WC predicts that Si [Ia-3] has a volume of 18.4 Å3/atom. When it is measured, the volume is 18.26 Å³/atom (diffraction).
r2SCAN meta-GGA predicts that KRb3Sr4Bi4 intermetallic [#107] has a volume of 47.6 Å3/atom.
MS-B86bl gives AuCu3 intermetallic [#166] a volume of 12.9 Å3/atom. Experimentally, AuCu3 (Pm-3m) has a volume of 13.08 Å³/atom (diffraction).
HSE06 hybrid DFT gives AgMgBi intermetallic [#216] (under 3 GPa) a volume of 23.7 Å3/atom.
r2SCAN meta-GGA gives scandium gallium aluminum nitride (ScGaAl2N4) [#8] (-1% strain applied along the [001] axis) a volume of 11.6 Å3/atom.
r2SCAN meta-GGA predicts that BaZnTe2O7 [#40] (biaxially strained by -2% in the (001) plane) has a volume of 13.8 Å3/atom. In experiments on unstrained BaZnTe2O7 (Ama2), the volume is 14.12 Å³/atom (296 K, diffraction).
SevenNet-l3i5 (machine-learned potential) gives Na4AuBr2Cl [#10] a volume of 26.6 Å3/atom.
r²SCAN+SOC gives Nb2Pd3 intermetallic [#71] (+1.5% strain applied along the [010] axis) a volume of 15.9 Å3/atom.
vdW-DF-cx predicts that lanthanum yttrium aluminum nitride (La2YAlN) [#123] has a volume of 24.6 Å3/atom.
GFN1-xTB (tight binding) predicts that SiSn [Pnnm] has a volume of 27.1 Å3/atom.
BEEF-vdW gives ScTaAl4 intermetallic [#216] a volume of 16.7 Å3/atom.
r2SCAN meta-GGA predicts that Ni4NbWAl6 intermetallic [#12] has a volume of 13.3 Å3/atom.